{"formula": "Ba2PaTiO6", "sg": "Fm-3m", "xc": "r²SCAN", "heat of formation [eV per atom]": -3.47}
{"formula": "La2NiWO6", "sg": "P21/c", "xc": "r²SCAN", "ρ [g cm⁻³]": 8.10, "energy relative to competing phases [meV per atom]": 230, "cohesive energy [eV per atom]": 6.47}
{"formula": "FeCr(BO3)2", "sg": "R32", "xc": "r2SCAN+rVV10", "ρ [g cm⁻³]": 4.29, "energy relative to competing phases [meV per atom]": -1, "cohesive energy [eV per atom]": 6.21}
{"formula": "TlCl3", "sg": "P63/m", "xc": "DD-RSH-CAM with spin-orbit coupling", "theoretical smallest vertical gap relative to the band gap Eg, both from DD-RSH-CAM [eV]": 0.07}
{"formula": "InSnTe", "sg": "R-3m", "xc": "r2SCAN+rVV10", "heat of formation [eV per atom]": -0.28}
{"formula": "RbKIF2", "sg": "I4/mmm", "xc": "a fit to the RPA's screening (on r2SCAN's bands)", "inverse range of the dielectric screening [Å⁻¹]": 1.28}
{"formula": "Sr3Os2Tc2O12", "sg": "Cm", "xc": "r²SCAN", "volume per atom [Å3/atom]": 12.6}
{"formula": "rhombohedral double perovskite Ba2LaIrO6", "xc": "r²SCAN", "net magnetic moment μ [μ_B/atom]": 0.20}
{"formula": "Ti5Ni4", "sg": "P63/mcm", "xc": "r²SCAN", "volume per atom [Å3/atom]": 13.9}
{"formula": "LiLa2VO6", "sg": "Fm-3m", "xc": "GGA-PBE", "volume per atom [Å3/atom]": 11.4}
{"formula": "NiPS", "sg": "C2/c", "xc": "r²SCAN", "heat of formation [eV per atom]": -0.45}
{"formula": "CsHSO4 (caesium hydrogen sulphate)", "sg": "P21", "xc": "r²SCAN", "theoretical minimum direct energy gap [eV]": 6.34}
{"formula": "W2NiIr4Ga", "sg": "P4/mmm", "xc": "r²SCAN", "net magnetic moment μ [μ_B/atom]": 0.00}
{"formula": "BaPa2O6", "sg": "R32", "xc": "r²SCAN", "ρ [g cm⁻³]": 7.11, "cohesive energy [eV per atom]": 7.19}
{"formula": "Hf2Zr", "sg": "P-62m", "xc": "r²SCAN", "ρ [g cm⁻³]": 10.91, "cohesive energy [eV per atom]": 6.13, "total density of states (TDOS) at EF [per eV per atom]": 0.66}
{"formula": "AlSbCl8", "sg": "Cmcm", "xc": "r2SCAN+D4", "ρ [g cm⁻³]": 2.54, "energy relative to competing phases [meV per atom]": 28}
{"formula": "ordered Cr2As0.75P0.25", "sg": "P4mm", "xc": "r²SCAN", "net magnetic moment μ [μ_B/atom]": 0.00}
{"formula": "Cs5Cu4O9", "sg": "Imm2", "xc": "r²SCAN", "ρ [g cm⁻³]": 4.10, "energy relative to competing phases [meV per atom]": 75, "cohesive energy [eV per atom]": 3.54}
{"formula": "Mn3FeSb4", "sg": "P-3m1", "case": "transition: Curie", "xc": "GGA-PBE", "magnetic energy difference E_disordered − E_ordered [meV per spin]": 58, "fraction of the local moment magnitude retained in the spin-disordered state [%]": 97, "change in pressure from ordered to disordered local moments [GPa]": -0.9}
{"formula": "WReB", "sg": "P4/mbm", "xc": "r²SCAN", "net magnetic moment μ [μ_B/atom]": 0.00}
{"formula": "KCrO2 (potassium chromite)", "sg": "P63/mmc", "xc": "GGA-PBE", "volume per atom [Å3/atom]": 12.2, "measured": "KCrO2 (R-3m): volume = 11.97 Å³/atom (diffraction)"}
{"formula": "FeNiSb4", "sg": "P2/m", "xc": "r²SCAN", "net magnetic moment μ [μ_B/atom]": 0.00}
{"formula": "LiScU2O8", "sg": "C2/m", "xc": "r²SCAN", "heat of formation [eV per atom]": -3.27}
{"formula": "Mn6Ir2Au2Al", "sg": "I4/mmm", "xc": "r²SCAN", "net magnetic moment μ [μ_B/atom]": 0.00}
{"formula": "K4CrAgAs3", "sg": "P21/m", "xc": "r²SCAN", "net magnetic moment μ [μ_B/atom]": 0.00}
{"formula": "NaIn2GaF6", "sg": "Fm-3m", "xc": "GGA-PBE", "heat of formation [eV per atom]": -2.29}
{"formula": "SrFe2O4", "sg": "R-3m", "xc": "a learned potential, which relaxed it where DFT didn't", "V (MLIP-relaxed) [Å3/atom]": 13.23, "ΔEf (MLIP-only relaxation) [eV per atom]": -2.082, "ΔE_hull from MLFF-only structural relaxation [meV per atom]": 124}
{"formula": "ZnGa4TcTe8", "sg": "P-4", "xc": "r2SCAN+rVV10", "ρ [g cm⁻³]": 5.66, "energy relative to competing phases [meV per atom]": 158, "cohesive energy [eV per atom]": 3.14}
{"formula": "BaCu(CO3)F2", "sg": "P63/m", "xc": "r2SCAN+rVV10", "volume per atom [Å3/atom]": 12.1, "measured": "BaCu(CO3)F2 (Pbcm): volume = 12.48 Å³/atom (diffraction)"}
{"formula": "Pb2Nb3O9", "sg": "P4/mmm", "xc": "r²SCAN", "heat of formation [eV per atom]": -2.45}
{"formula": "PbS (lead monosulfide)", "sg": "Cmcm", "xc": "r²SCAN", "theoretical band gap [eV]": 1.37, "measured": "PbS (phase not stated): band gap = 0.41 eV (bulk value)"}
{"formula": "LiIn5Se8", "sg": "P-42m", "xc": "r²SCAN", "r2SCAN electronic dielectric constant": 6.38}